Simulation summary

Within LDA, the (11-20) surface of Al2NP in P3m1 (6.9 Å film) is found to have a valence band maximum below the vacuum level of 5.29 eV. Within rev-vdW-DF2, a sheet of CdI2-type GeI2 in P-3m1 (1 layer) is found to have a valence band maximum below the vacuum level of 6.04 eV. Within PBE, a (110) slab of cubic boron monoarsenide in F-43m (d_slab = 16.9 Å) is found to have a valence band maximum below the vacuum level of 4.98 eV. Within HSE06, a (010)-oriented film of Y3Sc2InN6 (approximately 7 Å in thickness, {110}-oriented in the parent tetragonal frame, aluminum in place of the outermost yttrium) (remark: doubtful: the step to a band edge, which was taken from another method's bands, may not hold here) is found to have a valence band maximum below the vacuum level of 5.24 eV. Within PBEsol, a (010) slab of monoclinic HgZn5Te6 in Cm (d_slab = 13.0 Å) is found to have a valence band maximum below the vacuum level of 5.08 eV. Within rev-vdW-DF2, a nanosheet of alpha-germanium(II) selenide (2-layer) is found to have a valence band maximum below the vacuum level of 4.72 eV. Measurements on GeSe (orthorhombic (GeS-type, Pnma)) find an ionisation energy of 5.47 eV (photoemission). Within LDA, a nanosheet of monoclinic SnPtS4 in P2/m (1 monolayer) is found to have a valence band maximum below the vacuum level of 6.28 eV. A (0001) slab of beta-trisilicon tetranitride (d_slab = 4.3 Å) was studied in r2SCAN, where its valence band maximum below the vacuum level equals 5.96 eV. Within HSE06@PBE, a (001) slab of tetragonal magnesium dihydride (d_slab = 6.0 Å) is found to have a valence band maximum below the vacuum level of 6.38 eV. A (10-10) slab of trigonal Ca2NH (dicalcium nitride hydride) in P-3m1 (d_slab = 9.0 Å) was studied in vdW-DF-C09, where its valence band maximum below the vacuum level equals 2.29 eV. The (010) surface of Ga3AlAs4 in Cm (4.1 Å film) was studied in PBE+D3(BJ), where its valence band maximum below the vacuum level equals 5.22 eV. A sheet of MoSeTe in P63mc (2 layers) was studied in PBE+D3(BJ) (remark: doubtful), where its valence band maximum below the vacuum level equals 4.16 eV. Within PBEsol, the (11-20) surface of Zn2STe in P3m1 (8.1 Å film) is found to have a valence band maximum below the vacuum level of 5.50 eV. A (11-20) slab of wurtzite aluminium arsenide in P6_3mc (d_slab = 4.0 Å) was studied in PBE, where its valence band maximum below the vacuum level equals 5.70 eV. In the lab, AlAs (F-43m) shows an ionisation energy of 6 eV. A (001) slab of niningerite (magnesium monosulfide) (d_slab = 15.5 Å) was studied in AM05, where its valence band maximum below the vacuum level equals 5.29 eV. The (101) surface of rutile TiO2 in P42/mnm (5.0 Å film) was studied in PBEsol, where its valence band maximum below the vacuum level equals 6.98 eV. In experiments on TiO2 (P42/mnm), the ionisation energy is 8 eV ((110) face).